{"formula": "Al₆NbTi₂", "sg": "C222", "xc": "DFT-r2SCAN", "near-Fermi-level density of states (DOS, window half-width ≈ 0.2 eV) [states/eV per atom]": 0.975}
{"formula": "TiSn3S4Se4", "sg": "C2/m", "case": "-2.4% uniaxial strain along [001]", "xc": "DFT-r2SCAN", "longest S–X distance (X = first-shell neighbor) [Å]": 2.606, "⟨ε_⊥⟩ [%]": 0.600}
{"formula": "kochkarite (Bi₄PbTe₇)", "case": "+1.5% (0001) biaxial strain, out-of-plane dimension fixed", "xc": "PBE+D3(BJ)", "strain-induced change in total energy [meV/atom]": 4.154, "average in-plane stress (tensile positive) [GPa]": 1.327}
{"formula": "Cd7ZnS4Te4", "sg": "R3m", "case": "+2% uniaxial strain along [0001]", "xc": "Stillinger-Weber (force field)", "strain-induced change in total energy [meV/atom]": 2.706, "applied uniaxial stress (σ > 0 for tension) [GPa]": 1.539}
{"formula": "Ba₄KOSb₃", "sg": "I4/mcm", "case": "+2% strain applied along the [001] axis", "xc": "DFT-PBE", "strain-induced change in total energy [meV/atom]": 1.799, "applied uniaxial stress (σ > 0 for tension) [GPa]": 0.795}
{"formula": "GeO₃Ti", "sg": "R3̄", "xc": "DFT-PBEsol", "mass per unit volume [g/cc]": 3.997, "average distance from each atom to its closest neighbor [Å]": 1.914, "cell length a [Å]": 4.979, "unit-cell parameter c [Å]": 19.56, "mean distance d_avg of the 6 nearest atoms from the Ge site [Å]": 2.689}
{"formula": "Hf2ZrTiO8", "sg": "P2", "case": "-0.8% uniaxial strain along [001]", "xc": "SevenNet-l3i5 (machine-learned potential)", "strain-induced change in total energy [meV/atom]": 0.246, "applied uniaxial stress (σ > 0 for tension) [GPa]": -0.713}
{"formula": "fcc Ag", "xc": "AM05", "near-Fermi-level density of states (DOS, window half-width ≈ 0.2 eV) [states/eV per atom]": 0.263, "average Fermi velocity [10⁵ m/s]": 14.19, "Hill-averaged shear modulus G_H [GPa]": 35.10, "Young's modulus (Voigt–Reuss–Hill average) [GPa]": 95.54, "single-crystal elastic constant C11 [GPa]": 139.0, "single-crystal elastic constant C12 [GPa]": 102.1, "observed": "shear modulus = 29.5 GPa, Young's modulus = 83 GPa (fcc), C11 = 122.2 GPa, C12 = 93.4 GPa (A1, single crystal, 298 K, adiabatic)"}
{"formula": "Ge3C", "sg": "P-4m2", "xc": "DFT-PBE", "cell volume per atom [A^3/atom]": 17.6}
{"formula": "Al₄As₂PSb", "sg": "Pmm2", "xc": "DFT-r2SCAN", "longitudinal acoustic velocity (polycrystalline average) [km s⁻¹]": 6.030, "polycrystalline transverse sound velocity [km s⁻¹]": 3.460, "Debye temperature from elastic wave velocities [K]": 398.2}
{"formula": "rhodochrosite (CMnO₃)", "sg": "R3̄c", "xc": "DFT-r2SCAN", "cell volume per atom [A^3/atom]": 10.2, "observed": "volume = 10.32 Å³/atom (diffraction)"}
{"formula": "Hf₂Nb₃", "sg": "Fmmm", "case": "(100) biaxial strain, ε = +0.75%", "xc": "DFT-PBE", "near-Fermi-level density of states (DOS, window half-width ≈ 0.2 eV) [states/eV per atom]": 1.580, "strain-induced change in total energy [meV/atom]": 0.432, "average in-plane stress (tensile positive) [GPa]": 0.837}
{"formula": "Al₃B₅N₈", "sg": "Pmm2", "case": "2 GPa", "xc": "rev-vdW-DF2", "cell volume per atom [A^3/atom]": 9.8}
{"formula": "GeSe", "case": "isolated sheet", "xc": "DFT (LDA)", "IP [eV]": 4.62}
{"formula": "Nb3WSe8", "sg": "Imm2", "xc": "GFN1-xTB (tight binding)", "remark": "doubtful: this method may have relaxed the cell to another structure than the given one", "near-Fermi-level density of states (DOS, window half-width ≈ 0.4 eV) [states/eV per atom]": 0.748}
{"formula": "AsBiCa₃", "sg": "Pm3̄m", "xc": "r2SCAN+rVV10", "cell volume per atom [A^3/atom]": 33.1}
{"formula": "O₂Si", "sg": "Fd3̄m", "xc": "DFT-PBEsol", "remark": "doubtful: it includes the strain energy of another functional's geometry", "E_f [eV/atom]": -2.73, "observed": "formation enthalpy = -905.5 kJ/mol (high cristobalite, 298 K)"}
{"formula": "Br₆Rb₂Se", "sg": "Fm3̄m", "case": "cell parameters taken from K₂SeBr₆", "xc": "DFT-PBEsol", "computed band gap [eV]": 1.50}
{"formula": "TaNbC", "sg": "P-3m1", "case": "-1.5% biaxial strain in the (11-20) plane", "xc": "DFT-PBE", "lowest zone-center optical phonon frequency (negative if imaginary) [cm^-1]": 72.88}
{"formula": "HfSn3O8", "sg": "Pmmm", "case": "at 6 GPa", "xc": "DFT-PBE", "electron band mass [mₑ]": 0.21}
{"formula": "Ba₃K₂Sr₃", "sg": "R3m", "xc": "SevenNet-0 (machine-learned potential)", "lowest zone-center optical phonon frequency (negative if imaginary) [cm^-1]": 34.34}
{"formula": "L12 AlPt₃", "xc": "LAK", "cell volume per atom [A^3/atom]": 15.1}
{"formula": "O₆SnSr₂Zr", "sg": "P4/mmm", "case": "6 GPa", "xc": "DFT-PBEsol", "cell volume per atom [A^3/atom]": 13.3}
{"formula": "Mn", "sg": "Fm3̄m", "xc": "DFT-PBEsol", "near-Fermi-level density of states (DOS, window half-width ≈ 0.2 eV) [states/eV per atom]": 1.423, "average Fermi velocity [10⁵ m/s]": 4.159, "Hill-averaged shear modulus G_H [GPa]": 145.0, "Young's modulus (Voigt–Reuss–Hill average) [GPa]": 376.5, "single-crystal elastic constant C11 [GPa]": 436.7, "single-crystal elastic constant C12 [GPa]": 248.6, "observed": "Mn (I-43m): Young's modulus = 195 GPa; Mn (α, complex cubic, I-43m): shear modulus = 77.6 GPa"}